compound  space group  system  functional  remark  highest zone-center phonon frequency [cm-1]  experimental value
Cs₂GeF₂Cl₄  I4/mmm  at 2 GPa  r2SCAN+D3(BJ)  without LO-TO splitting  574  -
NbOCl2Br  C2/m  -  r2SCAN+D3(BJ)  without LO-TO splitting  410  -
ZrTi₃Ge₂  I4mm  -  PBEsol  without LO-TO splitting  318  -
Rb₂Li₂CaZnSe₄  C222  under +3.38% shear between [010] and [001]  PBEsol  without LO-TO splitting  400  -
Pb₂AlTaO₆  Fm3̄m  -  GAM  without LO-TO splitting  763  -
Ti2AgAl3  Cmmm  -1.5% biaxial strain in the (010) plane  PET-OMat-S (machine-learned potential)  without LO-TO splitting  345  -
Bi₃SbSe₂Te₄  R3m  uniaxial strain ε = -1.5% along [11̄00]  r2SCAN+D3(BJ)  without LO-TO splitting  177  -
anhydrite (CaSO₄)  -  uniaxial strain ε = +1.6% along [100]  PBEsol  without LO-TO splitting  1123  unstrained CaSO4 (Cmcm): highest zone-centre phonon 1160 cm⁻¹ (Raman)
VIr₅  P4/mmm  -  r2SCAN  without LO-TO splitting  280  -
LaPt₄Al₃  R3̄m  biaxially strained by +1.5% in the (112̄0) plane  PBEsol  without LO-TO splitting  341  -
FrRb₂Ag₃Bi₂  R3̄m  -  PBEsol  without LO-TO splitting  176  -
wurtzite SiGe  P63mc  +3.6% shear strain between [11-20] and [0001]  r2SCAN  without LO-TO splitting  413  Si0.5Ge0.5 (diamond-type random alloy, Fd-3m): highest zone-centre phonon 490 cm⁻¹ (film, 300 K, Raman scattering)
YAgCu  I4mm  -  HSE06  without LO-TO splitting  182  -
TaPd  P4/nmm  -  PBEsol  without LO-TO splitting  196  -
La₂AgC  R3̄m  -  MACE-MPA-0 (machine-learned potential)  without LO-TO splitting  268  -
HgZn₃SeTe₃  Pmm2  under +2.25% shear between [100] and [010]  PBEsol  without LO-TO splitting  196  -